DFT results

With PBE+D3(BJ), we obtain for InGaS2 (P6_3mc) (remark: without LO-TO splitting) a highest-frequency Γ mode without LO–TO splitting of 322 cm⁻¹.
With DFT (PBEsol), we obtain for AuSi4 (Ccce) (at 2.5 GPa) a volume per atom of 15.6 Å³/atom.
Calculations on strontium aluminum niobate (P4/mmm) with DFT (PBE) yield a formation energy per atom of -2.94 eV/atom.
Calculations on silver(I) selenide (Fm-3m) with PET-OMAD-S (machine-learned potential) (remark: without LO-TO splitting) yield a highest-frequency Γ mode without LO–TO splitting of 81 cm⁻¹.
When GeS (Pnma) is measured, the smallest direct gap is 1.6 eV (single crystal, room-temperature absorption). With HSE06 hybrid DFT, we obtain for rock-salt germanium monosulfide (Fm-3m) (remark: doubtful: the k-points may have missed a band edge, or a crossing of bands) a computed minimum vertical band gap of 0.292 eV.
Calculations on Na2ZnSiO4 (Pc) (-1.2% biaxial strain in the (001) plane) with r2SCAN meta-GGA (remark: doubtful) yield a m_h* (harmonic average over directions) of 2.981 m_e.
With DFT (PBE), we obtain for MgZn5O6 (R3) a formation energy per atom of -1.62 eV/atom.
With DFT-LDA, we obtain for a sheet of MnCoSeTe (remark: doubtful) a formation energy per atom of 0.02 eV/atom.
With r2SCAN meta-GGA, we obtain for TaTiN2 (Imm2) a computed band-gap energy of 0.00 eV.
Calculations on K5CuSb2 (R-3m) (-1.2% biaxial strain in the (0001) plane) with PET-OMat-S (machine-learned potential) yield a volume per atom of 36.0 Å³/atom.
With PW91, we obtain for RbInTi2O6 (I-42m) (under 4 GPa) a m_e* of 0.46 m_e.
Calculations on HfZrGe2O8 (I-4) (on the lattice of HfZrSi2O8) with DFT (PBE) yield an average nearest-neighbour interatomic distance of 1.819 angstrom and a mean distance between the germanium site and the 4 closest atoms of 1.763 angstrom.
Calculations on a sheet of SnO with DFT (PBEsol) yield an IP of 5.51 eV.
With PBE0@PBE, we obtain for GaAsP2S6 (R3) a computed band-gap energy of 2.11 eV.
With DFT (PBEsol), we obtain for Cr2Tl (I4/mmm) a softest optical mode frequency at q = 0 (negative if unstable) of 125.5 cm⁻¹.
With AM05, we obtain for Sr2SbNbO6 (I4/m) a m_h* (harmonic average over directions) of 0.313 m_e.
With DFT (PBE), we obtain for Ru2CoNiSi8 (R3m) a volume per atom of 14.1 Å³/atom.
Calculations on In5GaN6 (Cm) (uniaxially strained by +0.8% along [001]) with DFT (PBEsol) (remark: doubtful: the gap is so narrow that the bands may be crossed or inverted) yield a computed minimum vertical band gap of 0.090 eV.
Calculations on Cs2Ge2Cl3Br3 (Cm) with DFT-LDA yield a shortest Cs–neighbor distance in the first coordination shell of 3.627 angstrom and a longest Cs–X distance (X = first-shell neighbor) of 3.841 angstrom.
With PET-OMat-S (machine-learned potential), we obtain for HfGeN2 (P4/mmm) a softest optical mode frequency at q = 0 (negative if unstable) of -214.5 cm⁻¹.
Calculations on HfTiGe2 (Pmma) (+1% biaxial strain in the (001) plane) with DFT (PBEsol) yield a volume per atom of 17.1 Å³/atom.
Calculations on ScInN2 (Pna21) with WC (remark: doubtful: it includes the strain energy of another functional's geometry) yield a formation energy per atom of -1.07 eV/atom.
With DFT-LDA, we obtain for Ga4TeSe3 (P3m1) (uniaxially strained by +0.75% along [11-20]) a volume per atom of 25.2 Å³/atom.
Calculations on Ag3Y2In3 (P-6m2) with DFT-LDA yield a mean density of states in a window of roughly ±0.2 eV centred on E_F of 0.535 states/eV per atom.
With revTPSS, we obtain for TiZr2Ta5Si4 (Cmm2) (remark: doubtful: it includes the strain energy of another functional's geometry) a formation energy per atom of -0.71 eV/atom.
With DFT (PBE), we obtain for TaNbV2O10 (Pm) a m_h* (harmonic average over directions) of 2.693 m_e.
Calculations on Cu3Te2 (P4mm) (+4.5% (001) biaxial strain) with DFT (PBEsol) yield a lattice parameter a of 4.173 angstrom, a lattice parameter c of 5.661 angstrom, a density of 7.508 g/cm3, an average nearest-neighbour interatomic distance of 2.600 angstrom, a shortest Cu–neighbor distance in the first coordination shell of 2.572 angstrom and a longest Cu–X distance (X = first-shell neighbor) of 2.957 angstrom.
With DFT (PBEsol), we obtain for Y2InGaO6 (P-6m2) (remark: without LO-TO splitting) a highest-frequency Γ mode without LO–TO splitting of 693 cm⁻¹.
Calculations on Ti4CN3 (C2/m) with DFT (PBEsol) yield a formation energy per atom of -1.73 eV/atom.
With PET-OMat-S (machine-learned potential), we obtain for Y2Sc2InN5 (R3m) (remark: without LO-TO splitting) a highest-frequency Γ mode without LO–TO splitting of 586 cm⁻¹.
With DFT (PBE), we obtain for K2PtC2 (P-3m1) (strained +1.8% in shear between [11-20] and [1-100]) (remark: doubtful) a m_e* of 0.25 m_e.
Calculations on wurtzite SiGe (P63mc) with GFN1-xTB (tight binding) yield an arithmetic mean of the Voigt and Reuss shear moduli of 38.04 GPa, a Young's modulus (Voigt–Reuss–Hill average) of 97.74 GPa and a relative total energy (Cm phase taken as zero) of 14.68 meV atom⁻¹.